First-principles data

We ran GGA-PBEsol on intermetallic Fe₃Co₅Ni₂ in Cm, No. 8 and found that its density of states within about 0.4 eV of the Fermi energy is 1.228 states/eV per atom, its spin polarization near EF is -32.65 % and its maximum spin magnetic moment on a single atom is 2.379 μB.
When a neutral v_{Mg} center in intermetallic Mg₂Sc₂Cu in I4/mmm, No. 139 (25-atom cell) is calculated with SCAN+rVV10 (remark: doubtful: the average over energy may be far from the value at the Fermi level itself, and can even change the other way), the density of states within about 0.4 eV of the Fermi energy is 0.766 states/eV per atom.
We ran GGA-PBEsol on a neutral v_{Mg} center in Mg₂Ni₃Si Laves phase (24-atom cell) and found that its density of states within about 0.4 eV of the Fermi energy is 0.523 states/eV per atom.
When a neutral Ba vacancy in Ba2Mg3AlGe4 in P-4m2 (30-atom cell) is calculated with optB88-vdW, the density of states within about 0.4 eV of the Fermi energy is 0.242 states/eV per atom.
We ran DFT-LDA on intermetallic Ta₄Pt in I4/m, No. 87 and found that its density of states within about 0.4 eV of the Fermi energy is 0.772 states/eV per atom.
When a neutral S vacancy in Zr6MnS2 in P31m (27-atom cell) is calculated with HSE, the density of states within about 0.4 eV of the Fermi energy is 0.568 states/eV per atom, the spin polarization near EF is 5.02 % and the maximum spin magnetic moment on a single atom is 3.030 μB.
We ran GGA-PBEsol on CaNiGe (calcium nickel germanide) in P4/nmm, No. 129 and found that its density of states within about 0.4 eV of the Fermi energy is 0.737 states/eV per atom.
When Bi substituting for Te (site 1 of 3) in Hf2TiSe3Te3 in P3m1 (1 in 12) is calculated with r2SCAN+D3(BJ), the density of states within about 0.4 eV of the Fermi energy is 0.269 states/eV per atom.
When intermetallic AgAu₃Sn in C2/c, No. 15 is calculated with DFT-LDA, the density of states within about 0.4 eV of the Fermi energy is 0.273 states/eV per atom.
We ran HISS on Tl₃CdSb (thallium cadmium antimonide) in P2₁/m, No. 11 and found that its density of states within about 0.4 eV of the Fermi energy is 0.371 states/eV per atom.
We ran GGA-PBEsol on a neutral Zr_{Pb} center in Zr₅Pb₃Sb (zirconium lead antimonide) in P6₃/mcm, No. 193 (36-atom cell) and found that its density of states within about 0.4 eV of the Fermi energy is 0.619 states/eV per atom.
We ran optB88-vdW on a neutral Nᵢ center in Ba₂Mg₆Ge₃ (barium magnesium germanide) in P31m, No. 157 (33-atom cell) and found that its density of states within about 0.4 eV of the Fermi energy is 0.343 states/eV per atom.
When Zr substituting for Hf (13-fold site) in Hf3Pd4Ge2Si2 in C2/m (1 in 9) is calculated with r2SCAN+SOC, the density of states within about 0.4 eV of the Fermi energy is 0.302 states/eV per atom.
When Mn₃Ge (manganese germanide) in P6₃/mmc, No. 194 is calculated with HSE, the density of states within about 0.4 eV of the Fermi energy is 0.512 states/eV per atom, the spin polarization near EF is -53.93 % and the maximum spin magnetic moment on a single atom is 4.244 μB. In experiments on it, the ordered moment is 2.5 μB (for Mn, roughly, at 100 K, by neutron diffraction, on a powder).
We ran DFT-LDA on a Zn_{Co} center (next to 11 Co and 1 Ga) in intermetallic Co₈Ga in I4/mmm, No. 139 (12.5% Zn) and found that its density of states within about 0.4 eV of the Fermi energy is 1.165 states/eV per atom, its spin polarization near EF is -49.75 %, its total magnetization of the cell is 9.192 μB and its maximum spin magnetic moment on a single atom is 1.383 μB.
We ran r2SCAN+rVV10 on a Mo_{Co} center in B2 cobalt aluminide (1 in 16) and found that its density of states within about 0.4 eV of the Fermi energy is 0.442 states/eV per atom.